Al2GeS (space group I-42d) was studied in HSE06, where its calculated smallest valence-to-conduction band gap at the same k-point equals 2.129 eV and its hole effective mass (harmonic mean over directions) equals 0.537 m0.

Within GW (G0W0 from HSE06), KInC2O6 (space group R-3) is found to have a calculated smallest valence-to-conduction band gap at the same k-point of 7.820 eV.

CdSiO3 (space group Ibam) was studied in evGW@r2SCAN, where its calculated smallest valence-to-conduction band gap at the same k-point equals 5.676 eV. Measurements on CdSiO3 (P21/c) find a band gap of 5.1 eV (powder, 10 K, synchrotron UV-VUV luminescence excitation edge).

Within HSE06, Ga2AlBN4 (space group P-42m) (+1.5% isotropic strain within the (001) plane) is found to have a calculated smallest valence-to-conduction band gap at the same k-point of 4.196 eV.

4H-ZnS (+2.4% strain along the [11-20] axis, no transverse cell relaxation) was studied in LDA, where its calculated smallest valence-to-conduction band gap at the same k-point equals 2.239 eV. In the lab, unstrained ZnS (4H, P63mc) shows a band gap of 3.85 eV.

Hg2Cd2SeTe3 (space group Fmm2) was studied in CAM-B3LYP, where its calculated smallest valence-to-conduction band gap at the same k-point equals 2.876 eV.

Li2TlGaTe4 (lithium thallium gallium telluride) (space group I-4) was studied in GW (G0W0 from PBEsol), where its calculated smallest valence-to-conduction band gap at the same k-point equals 1.799 eV.

Within DSH, Ba3CdO4 (barium cadmium oxide) (space group Cmmm) is found to have a calculated smallest valence-to-conduction band gap at the same k-point of 4.164 eV.

Within r2SCAN+rVV10, GeO (space group Imm2) (at 4 GPa) is found to have a calculated smallest valence-to-conduction band gap at the same k-point of 2.123 eV.

Hg2MgTe3 (mercury magnesium telluride) (space group Imm2) was studied in HSE06, where its calculated smallest valence-to-conduction band gap at the same k-point equals 0.965 eV.

Within HSE06, Cs2ThSnS4 (cesium thorium tin sulfide) (space group P2/m) is found to have a calculated smallest valence-to-conduction band gap at the same k-point of 2.290 eV.

Within CAM-B3LYP, Ge2As2Te5 (space group P-3m1) (uniaxial strain ∥ [11-20]: -2.25%) (remark: doubtful) is found to have a calculated smallest valence-to-conduction band gap at the same k-point of 2.367 eV.

Within PBEsol+D3(BJ), InGa3Sb4 (indium gallium antimonide) (space group P-4m2) (remark: doubtful: the gap is so narrow that the bands may be crossed or inverted) is found to have a calculated smallest valence-to-conduction band gap at the same k-point of 0.025 eV. Experiment gives Ga0.75In0.25Sb (alloy, F-43m) a band gap of 0.5 eV (polycrystal, 300 K, electrical and optical).

BaAu2HfSe3S (space group P1) was studied in HSE06, where its calculated smallest valence-to-conduction band gap at the same k-point equals 1.966 eV and its hole effective mass (harmonic mean over directions) equals 0.454 m0.

Within r2SCAN, In3AlP2As2 (space group P3m1) (uniaxial strain ∥ [1-100]: -1.5%) is found to have a calculated smallest valence-to-conduction band gap at the same k-point of 0.790 eV.

HfPtS4 (hafnium platinum sulfide) (space group P-3m1) (at the lattice parameters of HfZrS4) was studied in MN12-SX, where its calculated smallest valence-to-conduction band gap at the same k-point equals 2.349 eV.

ZnO (space group P42/mnm) was studied in HSE06, where its calculated smallest valence-to-conduction band gap at the same k-point equals 2.345 eV. In experiments on ZnO (P63mc), the band gap is 3.37 eV (powder, 10 K, photoluminescence).

the Ba-In-Bi compound BaInBi (space group P3m1) was studied in HSE06, where its calculated smallest valence-to-conduction band gap at the same k-point equals 0.692 eV and its hole effective mass (harmonic mean over directions) equals 0.191 m0.

Cs2RbScF6 (space group Fm-3m) was studied in evGW0@r2SCAN, where its calculated smallest valence-to-conduction band gap at the same k-point equals 10.61 eV.

Within HSE06, GeTe (space group P3m1) (remark: doubtful) is found to have a calculated smallest valence-to-conduction band gap at the same k-point of 1.604 eV.

Within DD-r2SCANH, CaTe (space group P63/mmc) (+0.5% uniaxial strain along [1-100]) is found to have a calculated smallest valence-to-conduction band gap at the same k-point of 3.271 eV.

Within r2SCAN, RbMgN3O6 (space group R3) is found to have a calculated smallest valence-to-conduction band gap at the same k-point of 3.142 eV.

wurtzite BeO was studied in LDA (VWN), where its calculated smallest valence-to-conduction band gap at the same k-point equals 7.633 eV. In experiments on it, the band gap is 10.6 eV.

Within HSE06, SnCdSeTe (space group P63mc) (at the lattice parameters of SnZnSeTe) is found to have a calculated smallest valence-to-conduction band gap at the same k-point of 1.154 eV.

Within DD-RSH-CAM, Cs3NaMoWO8 (space group P3m1) is found to have a calculated smallest valence-to-conduction band gap at the same k-point of 8.990 eV.

Within TASK, ScAlN2 (scandium aluminum nitride) (space group P3m1) (-2.4% (0001) biaxial strain, out-of-plane dimension fixed) is found to have a calculated smallest valence-to-conduction band gap at the same k-point of 3.928 eV.

BN (space group Fmm2) (at 1.5 GPa) was studied in evGW0@r2SCAN, where its calculated smallest valence-to-conduction band gap at the same k-point equals 6.636 eV. In experiments on BN (hexagonal (h-BN), P63/mmc), the smallest direct gap is 6.45 eV (film, doped, 300 K, photocurrent excitation spectroscopy).

Within r2SCAN+D4, cubic BaSi2 (-2.4% isotropic strain within the (001) plane) (remark: doubtful: the gap is so narrow that the bands may be crossed or inverted) is found to have a calculated smallest valence-to-conduction band gap at the same k-point of 0.132 eV. When BaSi2 (Pnma) is measured, the smallest direct gap is 1.39 eV (film, 500 nm, 295 K, direct absorption edge from photocurrent spectrum).

Ag2CdGeS4 (space group I-42m) was studied in MN15-L, where its calculated smallest valence-to-conduction band gap at the same k-point equals 1.240 eV. Measurements on Ag2CdGeS4 (Pna21) find a band gap of 2.32 eV (UV/vis/NIR diffuse reflectance).

Within evGW0@r2SCAN, InVO4 (indium vanadium oxide) (space group Cmcm) (sheared by +2.25% between the [010] and [001] axes) is found to have a calculated smallest valence-to-conduction band gap at the same k-point of 5.968 eV.

Within GW (G0W0 from r2SCAN), Sc2CuAgSn2S6 (space group Cm) (uniaxial strain ∥ [100]: +1%) is found to have a calculated smallest valence-to-conduction band gap at the same k-point of 2.354 eV.

Within TASK, Cd3HgS2Se2 (space group R3m) (+3% isotropic strain within the (10-10) plane) is found to have a calculated smallest valence-to-conduction band gap at the same k-point of 1.085 eV.